crystal & symmetry & case & expt. & functional & remark & highest zone-center phonon [cm-1] \\
\hline
CdHgSSe & R3m, no. 160 & - & - & PET-OMat-S (machine-learned potential) & without LO-TO splitting & 240 \\
magnesium zinc oxide MgZnO₂ & Pmc2₁, no. 26 & - & - & PBE & without LO-TO splitting & 531 \\
In₂GaSb₂As & P3m1, no. 156 & - & - & PET-OMat-S (machine-learned potential) & without LO-TO splitting & 228 \\
Na₂LiSbO₄ & P6̄m2, no. 187 & under biaxial strain of -0.5% in the (0001) plane & - & PBEsol & without LO-TO splitting & 795 \\
Fe5W3 & Im-3m & - & - & EAM (force field) & without LO-TO splitting & 300 \\
Sc2GaAl2N5 & R-3m & on the lattice of Sc2InAl2N5 & - & PBEsol & without LO-TO splitting & 686 \\
titanium tungsten silicide Ti₃WSi₄ & Pm, no. 6 & - & - & PET-OMAD-S (machine-learned potential) & without LO-TO splitting & 461 \\
BN & P6̄m2, no. 187 & under biaxial strain of +3% in the (0001) plane & unstrained BN (hexagonal, AA' stacking, P63/mmc): highest zone-centre phonon = 1367 cm⁻¹ (infrared spectroscopy) & r²SCAN+rVV10 & without LO-TO splitting & 1208 \\
3C-SiC & F-43m & - & highest zone-centre phonon = 797.5 cm⁻¹ (3C (zinc blende), 292 K, FTIR reflectance) & MEAM (force field) & without LO-TO splitting & 1140 \\
Hg₂SeS & P4̄m2, no. 115 & -3.6% (100) biaxial strain, out-of-plane dimension fixed & - & Stillinger-Weber (force field) & without LO-TO splitting & 361 \\
Cd2Mg3Se2Te3 & Cm & - & - & SevenNet-l3i5 (machine-learned potential) & without LO-TO splitting & 261 \\
TiN & Fm-3m & on the lattice of ScN & - & LDA & without LO-TO splitting & 346 \\
Li₂GeMoO₆ & R3̄, no. 148 & - & - & optB88-vdW & without LO-TO splitting & 824 \\
tin silicide SnSi₉ & I4̄m2, no. 119 & - & - & PET-MAD-S 1.6 (machine-learned potential) & without LO-TO splitting & 498 \\
NaI & Fm-3m & -4.5% uniaxial strain along [111] & NaI (Fm-3m): highest zone-centre phonon = 115 cm⁻¹ (film, far-infrared transmission) & PBE+D3 & without LO-TO splitting & 133 \\
rutile GeO₂ & P4₂/mnm, no. 136 & at 5 GPa & GeO2 (rutile, P42/mnm) at ambient pressure: highest zone-centre phonon = 870 cm⁻¹ (single crystal, B2g, Raman) & PBEsol & without LO-TO splitting & 844 \\
GeSi₇ & P4̄3m, no. 215 & under biaxial strain of -1.5% in the (001) plane & - & PET-OMat-S (machine-learned potential) & without LO-TO splitting & 505 \\
FeCoNi2 & Pmm2 & - & - & EAM (force field) & without LO-TO splitting & 311 \\
NbWCN & Pmm2, no. 25 & under biaxial strain of -3% in the (010) plane & - & PET-OMat-S (machine-learned potential) & without LO-TO splitting & 706 \\
lanthanum rhenium silicide LaRe₃Si₂ & P6/mmm, no. 191 & - & - & SevenNet-l3i5 (machine-learned potential) & doubtful: it relaxed to a cell whose proportions differ from the given one's by over 8%; without LO-TO splitting & 383 \\
SrIn2As2 & P63/mmc & -1.2% uniaxial strain along [11-20] & - & MACE-MPA-0 (machine-learned potential) & without LO-TO splitting & 186 \\
Pt-Ni-Co-Al compound PtNi₂CoAl₂ & P4mm, no. 99 & - & - & PET-OMat-S (machine-learned potential) & without LO-TO splitting & 325 \\
TiWO5 & Pmn21 & - & - & PET-MAD-S 1.6 (machine-learned potential) & without LO-TO splitting & 994 \\
rubidium potassium oxide RbKO & P4/nmm, no. 129 & - & - & PBEsol & without LO-TO splitting & 344 \\